First-principles data

PbTe (P63/mmc, no. 194), -3% biaxial strain in the (0001) plane by CHGNet 0.3.0 (machine-learned potential) → energy relative to the unstrained cell 7.272 meV/atom, mean in-plane stress, positive in tension -1.056 GPa
Fe2CoNi (P-6m2, no. 187), +2% biaxial strain in the (11-20) plane by PBEsol → volume 10.8 Å³/atom
TaHfC (P3m1, no. 156) by WC → calculated band gap 0.00 eV
BiSbTe3, freestanding sheet by PBE → ionization potential 5.17 eV
Ru3Co3Al2 (P-6m2, no. 187) by SevenNet-l3i5 (machine-learned potential) (remark: without LO-TO splitting) → highest zone-center phonon 319 cm-1
Fe2PtPdNi4 (Amm2), -1% uniaxial strain along [001] by PBEsol → longest distance from Fe to its first shell of neighbours 2.663 Å, mean transverse strain 0.380 %
GeSSe (P-3m1, no. 164) by LDA (remark: doubtful: it includes the strain energy of another functional's geometry) → formation energy -0.25 eV/atom
PtGe (I-4m2) by PBEsol+SOC → formation energy -0.05 eV/atom [experiment: PtGe (Pnma): formation enthalpy -90.79 kJ/mol (direct synthesis calorimetry)]
CaZrMn2Co2 (Imm2, no. 44), +1% biaxial strain in the (001) plane by SevenNet-l3i5 (machine-learned potential) → volume 14.9 Å³/atom
Zr3SnS8, freestanding sheet by PBE → formation energy -1.22 eV/atom
sphalerite-type CdTe, +1% biaxial strain in the (111) plane by bond-order (force field) (remark: without LO-TO splitting) → highest zone-center phonon 182 cm-1 [experiment: unstrained CdTe (F-43m): highest zone-centre phonon 141 cm⁻¹ (Raman scattering)]
TaVN2 (P4/mmm, no. 123) by PBEsol → formation energy -1.15 eV/atom